Computed values

DFT-PBEsol run on cuprite-type argentous oxide (remark: without LO-TO splitting) finished: highest phonon wavenumber at q = 0 (without LO–TO splitting) = 566 cm⁻¹ [expt.: highest zone-centre phonon 540 cm⁻¹ (powder, 300 K, far-infrared absorption)]